First-principles data

compound, space group, case, theory, remark, result, experimental value
SnSiO4, C2221, -2% biaxial strain in the (001) plane, MACE-MPA-0 (machine-learned potential), -, strain energy Es 1.509 meV per atom; average of the two in-plane principal stresses (tension taken as positive) -0.648 GPa, -
Ru4Ge3Sn, R3, -, PET-MAD-S 1.6+D3(BJ) (machine-learned potential), -, bulk elastic modulus 156 GPa, -
Fe5Co2MnNi2 intermetallic, P4/mmm, -, GGA-PBEsol, -, volume per atom 11 Å^3/atom, -
W2MoO9 (tungsten molybdenum oxide), Cmmm, +0.8% uniaxial strain along [001], GGA-PBE, -, maximum first-shell Mo–neighbour separation r_max 1.930 angstrom; mean transverse strain ε_trans -0.057 %, -
Ba2SrCrO5 (barium strontium chromium oxide), I4/mcm, -, PBE+U, -, largest single-site spin moment (m_max) 1.940 Bohr magnetons, -
Zn2InGa3O8 (zinc indium gallium oxide), R-3m, on the lattice of Zn2InAl3O8, DFT-LDA, -, computed minimum direct band gap 2.628 eV, -
NbW6 intermetallic, C2/m, +3% biaxial strain in the (001) plane, WC, -, D(E) averaged from about 0.2 eV below to about 0.2 eV above EF 0.387 states/eV per atom, -
MgH2TeO5, C2/c, -, PW91, -, computed minimum direct band gap 2.522 eV, -
zinc-blende HgTe, -, "+1.6% uniaxial strain along [110], other dimensions held", DFT-LDA, without LO-TO splitting, highest-frequency Γ mode without LO–TO splitting 115 cm⁻¹, "HgTe (zinc blende, F-43m): highest zone-centre phonon 116 cm⁻¹ (film, 1.5 K, resonant Raman scattering)"
GaS, -, sheet, HSE06@PBE, -, computed band gap 3.3 eV, -
wurtzite CdSe, P63mc, -, GGA-PBE, -, bulk elastic modulus 45 GPa, bulk modulus 53 GPa
Co2CrCGe, Cmcm, -, GGA-PBE, -, enthalpy of formation 0.0 eV atom⁻¹, -
PtNi3Si4, Pm, -0.5% biaxial strain in the (001) plane, PET-OMat-S (machine-learned potential), -, volume per atom 13 Å^3/atom, -
beta-Ge3N4, P63/m, -, GGA-PBEsol, without LO-TO splitting, highest-frequency Γ mode without LO–TO splitting 890 cm⁻¹, "Ge3N4 (Fd-3m): highest zone-centre phonon 856 cm⁻¹ (powder, Raman spectroscopy)"
LaYO3 (lanthanum yttrium oxide), P3m1, on the lattice of LaScO3, GW (G0W0 from PBEsol), -, computed band gap 5.9 eV, -
MnNiS2 (manganese nickel sulfide), Fd-3m, -, GGA-PBE, doubtful, D(E) averaged from about 0.4 eV below to about 0.4 eV above EF 0.376 states/eV per atom; spin polarization near EF 36.39 %; largest single-site spin moment (m_max) 3.959 Bohr magnetons, -
half-Heusler MnPtSn, F-43m, +1% biaxial strain in the (111) plane, GGA-PBEsol, -, unit-cell parameter a 6.135 angstrom; ρ 10.61 g/cm^3; mean distance to the closest neighbouring atom 2.640 angstrom; minimum first-shell coordination distance d_min of Mn 2.636 angstrom; maximum first-shell Mn–neighbour separation r_max 2.664 angstrom; strain perpendicular to the (111) plane -1.187 %, unstrained MnPtSn (F-43m): a = 6.263 Å (diffraction)
In2AlP2As, P3m1, +3% biaxial strain in the (0001) plane, HSE06@PBE, -, computed minimum direct band gap 1.053 eV, -
CaBe2Ge2 (calcium beryllium germanide), P4/nmm, -, PET-MAD-S 1.6 (machine-learned potential), -, enthalpy of formation -0.3 eV atom⁻¹, -
GaAlP2 (gallium aluminum phosphide), Pmc21, +1.2% uniaxial strain along [001], GFN1-xTB (tight binding), -, strain energy Es 1.278 meV per atom; uniaxial tensile stress (negative in compression) 1.541 GPa, -
Mn2Fe3Pt4Ni3 intermetallic, Amm2, +1.5% uniaxial strain along [001], GGA-PBE, -, volume per atom 13 Å^3/atom, -
Zn2AsI, R3m, -, vdW-DF-C09, -, CBM effective mass 0.10 m_0, -
Rb2LuAgI6 (rubidium lutetium silver iodide), Fm-3m, -, GGA-PBEsol, -, computed band gap 2.0 eV, -
RbFeF4 (rubidium iron fluoride), P4/mmm, +3% biaxial strain in the (001) plane, GGA-PBEsol, -, volume per atom 17 Å^3/atom, unstrained RbFeF4 (Pbcm): volume 15.30 Å³/atom (diffraction)